Simulation summary

## C2Mo3Sn2Ti (P3m1)
HSE results
remark: doubtful: it includes the strain energy of another functional's geometry
formation energy: -0.2 eV/atom

## Al4NP3 (P-4m2)
GFN1-xTB (tight binding) results
volume: 19 Å³/atom

## Ga2GeTe4 (C2/m)
r²SCAN results
remark: doubtful: this method may have relaxed the cell to another structure than the given one
lowest optical phonon at the zone centre (negative if imaginary): 28.13 cm⁻¹

## Ca2LiNSe (P4/mmm)
PET-MAD-S 1.6+D3(BJ) (machine-learned potential) results
lowest optical phonon at the zone centre (negative if imaginary): 116.2 cm⁻¹

## S5SeZr3 (Cm), on the lattice of Sn3S5Se
rVV10 results
remark: without LO-TO splitting
highest zone-center phonon frequency: 310 cm-1

## CdCl6Na2Pb (R3), +1.5% uniaxial strain along [1-100]
r²SCAN results
static dielectric constant: 10

## rhombohedral BaTiO3 (R3m), at 15 GPa
PET-OMAD-S (machine-learned potential) results
bulk modulus: 236 GPa
observed: BaTiO3 (rhombohedral perovskite, R3m): bulk modulus = 124 GPa (175 K, high-pressure neutron powder diffraction)

## Ca2NiRh3 (R-3m), +2% uniaxial strain along [1-100]
r²SCAN results
lattice constant a: 5.377 Å
lattice constant c: 12.42 Å
density: 7.275 g/cm³
mean distance to the nearest neighbour: 2.718 Å
shortest distance from Rh to its first shell of neighbours: 2.577 Å
longest distance from Rh to its first shell of neighbours: 2.689 Å

## GaInN4SnZn (Pm)
HSE results
theoretical band gap: 0.7 eV

## Al3NbRhRu3 (Amm2)
optB88-vdW results
theoretical band gap: 0.0 eV

## Sc2TiN3 (Immm)
PET-OMAD-S (machine-learned potential) results
remark: without LO-TO splitting
highest zone-center phonon frequency: 605 cm-1

## chalcopyrite MgN2Si (I-42d)
B1WC results
theoretical smallest direct gap: 4.856 eV
observed: MgN2Si (Pna21): smallest direct gap = 6.35 eV (film, optical transmittance)

## InSnAs (F-43m)
GGA-PBEsol results
remark: doubtful; without LO-TO splitting
highest zone-center phonon frequency: 93 cm-1

## C4Hf2VW (Pmmm)
DFT-LDA results
theoretical band gap: 0.0 eV

## MgCu2GeTe4 (I-42m), +4.5% biaxial strain in the (001) plane
TASK results
theoretical band gap: 0.5 eV

## Ba2In3Mg (Cm), at 1 GPa
HSE results
volume: 32 Å³/atom

## V5Pt (Cmmm)
r2SCAN+SOC results
volume: 13 Å³/atom

## Ba2O5Tl2 (Ima2), +1.2% biaxial strain in the (001) plane
r2SCAN+SOC results
energy relative to the unstrained cell: 2.304 meV/atom
mean in-plane stress, positive in tension: 1.678 GPa

## Ca3S4Sb2Te2 (R-3m), +1.5% biaxial strain in the (0001) plane
B1WC results
theoretical band gap: 1.5 eV

## AsGa5InSb5 (P3m1)
TM results
remark: doubtful: it includes the strain energy of another functional's geometry
formation energy: -0.1 eV/atom

## ordered Cd0.6Zn0.4S (I-4m2)
GGA-PBEsol results
remark: without LO-TO splitting
highest zone-center phonon frequency: 310 cm-1

## Mg5S3Se3Zn (R3)
r²SCAN results
formation energy: -1.4 eV/atom

## CrMo3Ru2 (R-3m), +1.2% biaxial strain in the (11-20) plane
vdW-DF2 results
density of states within about 0.2 eV of the Fermi level: 0.822 states/eV per atom
energy relative to the unstrained cell: 4.847 meV/atom
mean in-plane stress, positive in tension: 3.970 GPa

## Au2GeSSe2 (Cmc2_1)
GGA-PBEsol results
mean electron effective mass: 0.39 m_e

## ordered CaS0.5Se0.5 (R-3m), -1.5% biaxial strain in the (0001) plane
PET-OMAD-S (machine-learned potential) results
volume: 23 Å³/atom

## HfZr2 (P-62m)
PET-OMat-S (machine-learned potential) results
volume: 23 Å³/atom

## InNaSe2 (C2)
HSE results
theoretical band gap: 1.9 eV

## NaZnSb (P-6m2)
PET-MAD-S 1.6 (machine-learned potential) results
lowest optical phonon at the zone centre (negative if imaginary): 61.25 cm⁻¹

## Ca4Sn2SeS7 (Pm)
HSE results
theoretical band gap: 1.6 eV

## Mg5PdSn (P4/mmm)
revTPSS results
volume: 21 Å³/atom

## Ge3LaRh (I4mm)
GGA-PBEsol results
lowest optical phonon at the zone centre (negative if imaginary): 103.3 cm⁻¹

## double perovskite CaF6He2Zr
r²SCAN results
lowest optical phonon at the zone centre (negative if imaginary): 45.63 cm⁻¹
mean electronic relative permittivity: 1.937
long-wavelength refractive index (mean over directions): 1.392
birefringence (extraordinary less ordinary index): 0.000